Formula	Space group	System	Theory	Remark	Result	measured
CaSi$_{3}$	I4/mmm	As$_{\mathrm{Si}}$ defect (site 2 of 2), site fraction 1/48	PET-OMat-S (machine-learned potential)	-	substitution energy E$_{sub}$ -0.26 eV	-
anatase titania	-	-	MACE-MPA-0 (machine-learned potential)	-	mean atomic volume 11.8 Å^3/atom	volume = 11.17 Å³/atom (diffraction)
Al$_{5}$Mo	P6$_{3}$22	-	DFT-PBEsol	-	mean density of states in a window of roughly ±0.4 eV centred on E$_{F}$ 0.200 states/eV per atom	-
Ni$_{3}$PtFeMn (110) surface	P4mm	7.4 Å slab	SOGGA	-	workfunction 4.74 eV	-
Pd$_{7}$Te	Fm-3m	Pd$_{\mathrm{Te}}$[0] defect, simulation box of 32 atoms	SCAN	-	mean density of states in a window of roughly ±0.4 eV centred on E$_{F}$ 1.347 states/eV per atom	-
Ag$_{3}$AuY$_{2}$	P4mm	-	DFT-PBEsol	-	E$_{f}$ -0.49 eV per atom	-
PtRu$_{2}$Ti$_{3}$ (110) surface	P4/mmm	4.4 Å slab	DFT-PBEsol	-	γ$_{surf}$ 2.11 J/m2	-
Bi$_{3}$AsSe$_{3}$O$_{4}$	Amm2	-	SCAN+rVV10	doubtful: it includes the strain energy of another functional's geometry	E$_{f}$ -0.76 eV per atom	-
IGZO (InGaZnO$_{4}$)	R3m	-	hybrid DFT (HSE06)	-	calculated maximum bandgap in the neighbourhood of the Fermi energy 3.009 eV; calculated highest occupied to lowest unoccupied eigenvalue gap 3.009 eV	InGaZnO4 (R-3m): band gap = 3.5 eV (single crystal)
Y3AuAl3Ge2	P-62m	(10-10) surface, 12.1 Å film	PET-MAD-S 1.6 (machine-learned potential)	-	γ$_{surf}$ 1.11 J/m2	-
hexagonal zinc metatitanate	-	Co$_{\mathrm{Zn}}$ defect, site fraction 1/8	hybrid DFT (HSE06)	-	calculated maximum bandgap in the neighbourhood of the Fermi energy 3.912 eV; calculated highest occupied to lowest unoccupied eigenvalue gap 3.912 eV; total magnetization of the cell 3 μB; maximum site-projected spin moment 2.713 μB	undoped ZnTiO3 (R-3): band gap = 3.06 eV
CaSr$_{2}$AsPO$_{8}$	R3m	-	MACE-MPA-0 (machine-learned potential)	-	E$_{f}$ -2.72 eV per atom	-
Cr$_{2}$TeO$_{6}$	-	(001) film, roughly 9 Å in thickness, outermost O sites occupied by Se	DFT (LDA)	-	workfunction 4.91 eV	-
ScHf2Si2	P4/mbm	(100) surface, 14.0 Å film	r2SCAN+SOC	-	mean density of states in a window of roughly ±0.2 eV centred on E$_{F}$ 0.963 states/eV per atom	-
scheelite-type lutetium orthovanadate	-	Ge$_{\mathrm{O}}$ defect, site fraction 1/16	EV93	-	total magnetization of the cell 1.995 μB	-
CrNaCs$_{2}$F$_{6}$ (110) surface	Fm-3m	9.2 Å slab	LDA+U	doubtful: it includes the strain energy of another functional's geometry	γ$_{surf}$ 0.57 J/m2	-
ZrLa$_{3}$O	Pm-3m	V$_{\mathrm{O}}$[0] defect, simulation box of 40 atoms	DFT (r2SCAN)	-	avg. 1NN radial relaxation around the defect (+ outward, − inward) 0.036 Å; maximum host-atom displacement Δr$_{max}$ 0.036 Å	-
Sn$_{3}$Ge$_{2}$Si (100) surface	I-4m2	6.5 Å layer with hydrogen surface passivation	DFT-PBEsol	-	surface energy referenced to the bulk and molecular H$_{2}$ 0.382 J/m2	-
Mo$_{2}$Nb$_{2}$O$_{11}$	R-3m	vanadium substituting for molybdenum, site fraction 1/4	r2SCAN+D3(BJ)	-	calculated maximum bandgap in the neighbourhood of the Fermi energy 2.432 eV; calculated highest occupied to lowest unoccupied eigenvalue gap 0.000 eV	-
Sr$_{3}$BaS$_{4}$ (110) surface	P4/mmm	15.2 Å slab	HISS	doubtful: it includes the strain energy of another functional's geometry	γ$_{surf}$ 0.38 J/m2	-
Sr2MgPd4Si3	P-4m2	Pb substituting for Si (4-fold site), 1 in 12	DFT-PBEsol	-	mean density of states in a window of roughly ±0.4 eV centred on E$_{F}$ 0.512 states/eV per atom	-
CsCl-type cesium auride	-	Cu$_{\mathrm{Au}}$ defect, site fraction 1/16	DFT (r2SCAN)	doubtful	substitution energy E$_{sub}$ 1.78 eV	-
RhNb$_{7}$	R-3m	V$_{\mathrm{Rh}}$[0] defect, simulation box of 32 atoms	DFT (r2SCAN)	-	mean density of states in a window of roughly ±0.4 eV centred on E$_{F}$ 0.946 states/eV per atom	-
In$_{2}$CuCo	P6/mmm	In$_{\mathrm{Co}}$[0] defect, simulation box of 36 atoms	r2SCAN+rVV10	-	mean density of states in a window of roughly ±0.4 eV centred on E$_{F}$ 0.375 states/eV per atom; spin polarization P close to the Fermi level -22.21 %; total magnetization of the cell 11.07 μB; maximum site-projected spin moment 1.589 μB	-
lithium cyanide (LiCN)	Pnma	-	v2-sregTM	-	calculated band gap 5.64 eV	-
Ca$_{3}$SrSe$_{4}$	Imma	-	PET-OMat-S (machine-learned potential)	-	E$_{f}$ -2.02 eV per atom	-
Al$_{3}$Ga$_{2}$Mg$_{2}$ (110) surface	C2/m	11.2 Å slab	vdW-DF3-opt1	doubtful: it includes the strain energy of another functional's geometry	γ$_{surf}$ 1.00 J/m2	-
Fe$_{3}$S	I-4	-	DFT (r2SCAN)	-	calculated band gap 0.00 eV	-
Ga$_{3}$CuPd$_{4}$La$_{2}$	P-4m2	Ga$_{\mathrm{Pd}}$[0] defect (site 2 of 3), simulation box of 30 atoms	DFT (r2SCAN)	-	mean density of states in a window of roughly ±0.4 eV centred on E$_{F}$ 0.581 states/eV per atom	-
lithium zinc germanate (Li$_{2}$ZnGeO$_{4}$)	Pmn2$_{1}$	(110) slab, 8.2 Å slab	hybrid DFT (HSE06)	-	EA 2.23 eV	-
GaFeSc$_{4}$ (010) surface	C2/c	11.5 Å slab	DFT (LDA)	-	workfunction 3.46 eV	-
Pb$_{4}$S$_{2}$SeTe	R-3m	-	r2SCAN+rVV10	-	E$_{f}$ -0.65 eV per atom	-